formula  symmetry  system  functional  remark  result  measured
cubic TiS2  Fd-3m  (001) surface, 9.8 Å film  GGA-PBEsol  -  VBM depth below vacuum 5.96 eV  -
GeFe2O4  I41/amd, tetragonal  Ga_Ge, 1 in 4  DFT-LDA  -  lattice constant a 5.844 Å; lattice constant c 8.267 Å; average bond length at the dopant site (4 nearest neighbors) 1.842 Å; ΔV_atom/V_atom 0.201 %  -
Ga4CO4  Cmc21, orthorhombic  -  GGA-PBEsol  -  atomic volume 13.6 Å³ per atom  -
InAl3As3P  Cm, monoclinic  -  r²SCAN  -  formation energy referenced to the I-42m phases of InAl3P4 and InAl3As4 2.984 meV/atom  -
Nb6C5N  P-31m, trigonal  -  AM05  -  mean density of states in a window of roughly ±0.4 eV centred on EF 0.435 states/eV per atom; formation energy referenced to the P63/mmc phases of NbN and NbC -10.44 meV/atom  -
Mg2ZnO3  Cmc21, orthorhombic  -  GGA-PBE  -  E_f -2.26 eV per atom  -
ScInAlN3  P3m1, trigonal  C_N (site 5 of 6), 1 in 24  DFT-LDA  doubtful: it includes the strain energy of another functional's geometry  substitutional energy 5.06 eV  -
rock-salt ZrN  -  -  WC  -  atomic volume 11.9 Å³ per atom  volume 11.99 Å³/atom (diffraction)
TaNbCN  R3m, rhombohedral  (11-20) surface plane, 9.4 Å film  PET-OMAD-S (machine-learned potential)  -  E_surf 2.92 J/m^2  -
SnSi5Ge5C  Cm, monoclinic  -  GGA-PBEsol  doubtful: the gap is so narrow that the bands may be crossed or inverted  calculated band-gap energy 0.09 eV  -
Cu6TeS2Se3  P3m1, trigonal  -  MACE-MPA-0 (machine-learned potential)  -  frequency of the highest optical mode at Γ in the computed cell 302.1 cm-1  -
SrCa3Mg8  P3m1, trigonal  -  PET-MAD-S 1.6 (machine-learned potential)  -  atomic volume 29.5 Å³ per atom  -
MnP-type CrAs  -  (010) surface plane, 5.4 Å film  r²SCAN  -  mean density of states in a window of roughly ±0.4 eV centred on EF 0.392 states/eV per atom; DOS spin polarization near EF 73.63 %; largest single-site spin moment (m_max) 3.480 Bohr magnetons  -
In2AlAs2Sb  P3m1  (11-20) surface, 4.3 Å film  GGA-PBEsol  -  calculated minimum vertical band gap 1.631 eV  -
Ca4SiGe7  R3m, rhombohedral  -  AM05  -  mean density of states in a window of roughly ±0.4 eV centred on EF 0.239 states/eV per atom  -
ZrO2  Pca21  (100) surface, 5.3 Å film  r²SCAN  -  VBM depth below vacuum 7.65 eV  -